LDA predicts that Ga5PAs4 [I-4] has a harmonic average of the effective mass of holes over crystal directions of 0.108 m_e. PBE predicts that Ge2SiN4 [P2_1/m] (-1.5% isotropic strain within the (001) plane) has a length of lattice vector a of 7.819 Å, a b-axis length of 2.999 Å, a unit-cell edge length c of 8.006 Å, a mass per unit volume of 4.635 g/cc, a ⟨dNN⟩ of 1.778 Å and a shortest bond length from Ge to its first coordination sphere of 1.825 Å. RPBE+SOC predicts that SnSiGe2 [R3m] (+2.4% isotropic strain within the (0001) plane) has an electronic density of states near the Fermi level (within about 0.2 eV) of 0.056 states/eV per atom. rigid-ion Morse (force field) gives ZnMg3O4 [R-3m] (+1% axial strain in the [11-20] direction) an E(ε) − E(0) of 0.753 meV per atom and an axial stress under uniaxial loading (tensile positive) of 2.548 GPa. PET-OMat-S (machine-learned potential) predicts that RuPt2NiSi2 [R-3m] has a lowest ω_opt(Γ) (< 0 if imaginary) of 65.80 cm^-1. HSE06 gives TaCu3Se3S [R3m] a calculated VBM–CBM gap of 2.5 eV. AM05 predicts that Hf3Ti3Al6C10 [P-3m1] has a calculated VBM–CBM gap of 0.0 eV. In experiments on unstrained CdSe (zincblende, F-43m), the zone-centre TO phonon is 169 cm⁻¹ (300 K). Stillinger-Weber (force field) predicts that CdSe [F-43m] (in the CdS lattice) (remark: without LO-TO splitting) has a highest optical phonon frequency at Γ of 285 cm^-1. LDA predicts that IrRu5 [P-6m2] (+2.4% axial strain in the [1-100] direction) (remark: doubtful: the k-mesh, or the interpolation on it, may be too coarse) has an electronic density of states near the Fermi level (within about 0.2 eV) of 0.814 states/eV per atom. PBE gives GaIn4Sb3N2 [Imm2] a mean atomic volume of 26 Å^3/atom. PBEsol predicts that NiRb2F6 [Fm-3m] (+1% isotropic strain within the (001) plane) has a mass per unit volume of 3.814 g/cc, a ⟨dNN⟩ of 2.056 Å, a shortest bond length from F to its first coordination sphere of 1.789 Å, a longest F–X distance (X = first-shell neighbor) of 1.790 Å and a perpendicular strain ε⊥ along the (001) normal of -0.869 %. MACE-MPA-0 (machine-learned potential) predicts that a freestanding sheet of GeSSe has an average two-dimensional elastic modulus E2D of 54.72 N/m. PBE gives Hf2Ge2TeO [P4mm] an E_form of -0.8 eV atom⁻¹. MACE-MPA-0 (machine-learned potential) predicts that Bi2PrO4Br [P4/mmm] has an E_form of -2.1 eV atom⁻¹. PBEsol predicts that Ga2In2P3Sb [Amm2] ((010) plane strained biaxially by +3%, remaining dimensions unchanged) has an E(ε) − E(0) of 19.33 meV per atom and a direction-averaged in-plane stress σip (positive for tension) of 3.999 GPa. MACE-MPA-0 (machine-learned potential) gives Zn4CdO5 [Cm] a Hill shear modulus of 34.51 GPa and an E_VRH of 94.26 GPa. PET-OMat-S (machine-learned potential) gives PtS2 [Fd-3m] a lowest ω_opt(Γ) (< 0 if imaginary) of 93.81 cm^-1. r2SCAN gives TiHfPb2O6 [Fm-3m] (+0.75% isotropic strain within the (001) plane) an E(ε) − E(0) of 1.571 meV per atom and a direction-averaged in-plane stress σip (positive for tension) of 2.759 GPa. r2SCAN gives GeSb2Se2Te2 [Imm2] an E_form of -0.1 eV atom⁻¹. As measured, unstrained ZrCl3 (C2/m) has a volume of 40.84 Å³/atom (diffraction). LDA gives ZrCl3 [P6_3/mcm] (+1.5% axial strain in the [1-100] direction) a mean atomic volume of 24 Å^3/atom. vdW-DF-cx predicts that ZnMgO2 [P4/mmm] (-1.6% axial strain in the [110] direction) has an E(ε) − E(0) of 1.727 meV per atom and an axial stress under uniaxial loading (tensile positive) of -3.624 GPa. PBE gives SiAl6 [C2/m] (in the GaAl6 lattice) (remark: doubtful: the k-mesh, or the interpolation on it, may be too coarse) an electronic density of states near the Fermi level (within about 0.2 eV) of 0.400 states/eV per atom. PBEsol predicts that Sr2HfRuO6 [C2/m] has a length of lattice vector a of 9.748 Å, a b-axis length of 5.626 Å, a unit-cell edge length c of 5.672 Å, a mass per unit volume of 7.215 g/cc, a ⟨dNN⟩ of 2.097 Å and a β (conventional cell) of 125.4 degrees. r2SCAN predicts that HfSiC2 [R3m] (remark: without LO-TO splitting) has a highest optical phonon frequency at Γ of 789 cm^-1. RPBE predicts that Sn3SiC4 [P-43m] (+1% isotropic strain within the (001) plane) has a harmonic average of the effective mass of holes over crystal directions of 0.501 m_e, an E(ε) − E(0) of 2.369 meV per atom and a direction-averaged in-plane stress σip (positive for tension) of 2.430 GPa. PBEsol predicts that perovskite ZnNaF3 (-3% isotropic strain within the (001) plane) has a calculated minimum vertical band gap of 3.753 eV. RPBE gives Ba3HfTi2O9 [P4mm] (remark: doubtful: it includes the strain energy of another functional's geometry) an E_form of -2.9 eV atom⁻¹. rev-vdW-DF2 gives In2SeS [P-6m2] (-2% biaxial strain in the (0001) plane) a harmonic average of the effective mass of holes over crystal directions of 0.227 m_e, an E(ε) − E(0) of 5.911 meV per atom and a direction-averaged in-plane stress σip (positive for tension) of -1.704 GPa. PBEsol predicts that Hg3ZnS3Se [Pm] (on the lattice of Cd3ZnS3Se) has a calculated VBM–CBM gap of 0.0 eV. Experimentally, NbP (I41md) has a bulk modulus of 207 GPa (synchrotron XRD in a diamond anvil cell). PBEsol gives NbP [P63/mmc] a K0 of 147 GPa. In the lab, Mn6TmGe6 (P6/mmm) shows a = 5.211, c = 8.14 Å (diffraction). PBE predicts that Mn6TmGe6 [P6/mmm] has a length of lattice vector a of 5.173 Å and a unit-cell edge length c of 8.110 Å. In the lab, YAlO3 (perovskite, Pnma) shows a formation enthalpy of -1813.4 kJ/mol (298 K). WC gives YAlO3 [R32] (remark: doubtful: it includes the strain energy of another functional's geometry) an E_form of -3.2 eV atom⁻¹.